First-principles data

Within r²SCAN, TlSrClBr2 in P2_1/m is found to have a direction-averaged hole mass mh (harmonic mean) of 1.922 m_e and a frequency of the highest optical mode at Γ in the computed cell of 186.1 1/cm.
SnTi2S3Se3 in P3m1 was studied in r²SCAN, where its DOS within ~0.2 eV of EF equals 0.142 states/eV per atom.
Within r²SCAN, KGaC2O6 in R-3 (remark: doubtful) is found to have a direction-averaged hole mass mh (harmonic mean) of 4.231 m_e.
Within B3LYP+SOC, NbLaCa2O6 in R-3 is found to have a calculated lowest direct bandgap of 5.470 eV.
NbTaCN in Imm2 was studied in HSE06 (remark: doubtful: it includes the strain energy of another functional's geometry), where its ΔHf equals -0.76 eV/atom.
β-silicon nitride in P6_3/m (shear strain of +3.38% between the [0001] and [11-20] directions) was studied in r²SCAN, where its calculated lowest direct bandgap equals 5.210 eV. Measurements on unstrained Si3N4 (Fd-3m) find a band gap of 4.85 eV (powder, soft X-ray emission and absorption).
Within WC, Pt2CdGa2 in P-3m1 is found to have an atomic volume of 17.7 Å^3/atom.
Within r2SCAN-L, W2B3 in Imm2 is found to have an atomic volume of 9.8 Å^3/atom.
Within r²SCAN, rock-salt barium telluride is found to have a longitudinal wave speed cL in a polycrystal of 3.309 km/s, a transverse elastic wave velocity in the polycrystal of 1.897 km/s and a Debye temperature (elastic) of 177.7 K.
Within r²SCAN, Ba4Li3AgAs4 in Imm2 (remark: doubtful) is found to have a static dielectric constant of 22.0.
Within PBEsol, CaIrB in P-6m2 (remark: doubtful) is found to have a bare c-axis plasma frequency ωp,c of 2.700 eV.
lanthanum scandate in P6_3/mmc was studied in GAM (remark: doubtful: it includes the strain energy of another functional's geometry), where its ΔHf equals -3.07 eV/atom.
ruthenium monosilicide in Pnma was studied in rSCAN, where its DOS within ~0.2 eV of EF equals 0.641 states/eV per atom.
Within PBEsol, PtHfBa2O6 in Fm-3m is found to have a νH of 0.267, a longitudinal wave speed cL in a polycrystal of 5.823 km/s, a transverse elastic wave velocity in the polycrystal of 3.284 km/s and a Debye temperature (elastic) of 457.1 K.
ZnRbAs in P4/nmm was studied in LDA, where its ΔHf equals -0.43 eV/atom.
half-Heusler IrTiAs was studied in TASK, where its average electron effective mass equals 0.64 m_e.